NiCoC2N4 (space group P-6m2, No. 187) by r2SCAN+rVV10 -> maximum atomic magnetic moment μ_max 2.43 Bohr magnetons, magnetisation μ0M 0.00 T, energetic preference for ferromagnetism over the lowest-lying alternative ordering -126.7 meV per magnetic atom
perovskite CoSrO3 by r²SCAN -> mean atomic volume 11 Å^3/atom [experimental value: volume 11.23 Å³/atom (diffraction)]
Ti4AuZn3 (space group Im-3m) by GGA-PBE -> mean atomic volume 16 Å^3/atom
CsMnCl3 (space group P63/mmc) by r2SCAN+U+rVV10 -> net magnetic moment μ 0.0 μ_B/atom
CuMnO2H2F2 (space group Cc, No. 9) by r²SCAN -> mass density 4.23 g/cm3, energy above the convex hull of competing phases 28 meV atom⁻¹, atomization energy per atom 4.05 eV/atom
ZrY2O5 (space group P21/m, No. 11) by r²SCAN -> formation energy from the elements -3.8 eV/atom
Ca2CrAs2 (space group Ibam) by r²SCAN -> maximum atomic magnetic moment μ_max 3.30 Bohr magnetons, magnetisation μ0M 0.00 T, energetic preference for ferromagnetism over the lowest-lying alternative ordering -64 meV per magnetic atom
double perovskite Sr2AlTaO6 (space group Fm-3m) by r²SCAN -> Debye sound velocity 4.66 km s⁻¹, maximum sound velocity over all directions 7.36 km s⁻¹, minimum sound velocity over all directions 3.89 km s⁻¹, acoustic impedance Z (polycrystal) 48.4 MRayl, minimum lattice thermal conductivity at room temperature (Cahill model) 1.32 W/(m K)